DFT results

Task: estimate the r2SCAN result for gamma-silicon nitride (at 6 GPa) (remark: doubtful).
Answer: hole mass (harmonic mean over directions) 0.770 m_e

Q: What does r2SCAN give for K2Mn2F7 (Imma)?
A: The net moment is 0.82 μB/atom.

Q: What does MACE-MPA-0 (machine-learned potential) give for Li2NbO6Sb (R-3)?
A: The shear modulus (Hill average) is 91.58 GPa, the Young's modulus (Hill average) is 223.2 GPa, the elastic constant C11 is 252.5 GPa, the elastic constant C12 is 55.32 GPa, the elastic constant C13 is 84.91 GPa and the elastic constant C33 is 233.6 GPa.

Task: estimate the AM05 result for Au3CdSn (P3m1) (strained +3.6% in shear between [11-20] and [0001]).
Answer: calculated band gap 0.00 eV

Task: estimate the PBEsol result for ordered Cd0.5Zn0.5S0.5Se0.5 (Pmm2).
Answer: mean electron mass 0.10 m_e

Task: estimate the GLLB-SC result for SnPt2S6 (P-31m) (-2% biaxial strain in the (0001) plane) (remark: doubtful).
Answer: mean electron mass 0.66 m_e

Task: estimate the SevenNet-l3i5+D3(BJ) (machine-learned potential) result for AsNa3Se3 (R3c).
Answer: shear modulus (Hill average) 10.16 GPa, Young's modulus (Hill average) 26.85 GPa, elastic constant C11 46.62 GPa, elastic constant C12 22.91 GPa, elastic constant C13 18.95 GPa and elastic constant C33 25.05 GPa

Q: What does SevenNet-l3i5+D3(BJ) (machine-learned potential) give for antimony(III) telluride (R-3m)?
A: The elastic constant C44 is 26.03 GPa.

Task: estimate the SevenNet-l3i5 (machine-learned potential) result for GePdPtSi (Pm).
Answer: volume 16.1 Å³/atom

Task: estimate the GLLB-SC result for ClPZr (P3m1).
Answer: calculated band gap 3.02 eV

Task: estimate the PBEsol result for NbO5Ta (I4mm).
Answer: lattice constant a 5.231 Å, lattice constant c 9.585 Å, density 4.480 g/cm³ and mean distance to the nearest neighbour 1.899 Å

Q: What does LDA give for α-PbO2-type SnO2 (Pbcn)?
A: The volume is 11.9 Å³/atom.
Experimentally, SnO2 (P42/mnm) has a volume of 11.92 Å³/atom (diffraction).

Task: estimate the PBEsol result for Al2Cu3 (C2/m) (+0.5% isotropic strain within the (001) plane).
Answer: density of states within about 0.2 eV of the Fermi level 0.206 states/eV per atom

Q: What does r2SCAN+D3(BJ) give for GaN4Sc2Y (I4/mmm) (keeping the YSc2InN4 lattice)?
A: The elastic constant C33 is 218.7 GPa, the elastic constant C44 is 131.4 GPa, the Poisson's ratio (Hill average) is 0.219, the longitudinal speed of sound in a polycrystal is 7.634 km/s, the transverse speed of sound in a polycrystal is 4.577 km/s and the elastic Debye temperature is 650.3 K.

Q: What does PBEsol give for a two-dimensional crystal of S2Se3SnTeZr2?
A: The density of states within about 0.2 eV of the Fermi level is 0.199 states/eV per atom.

Task: estimate the PBEsol result for Zn2HfSnO6 (R3) (at 16 GPa).
Answer: calculated band gap 3.02 eV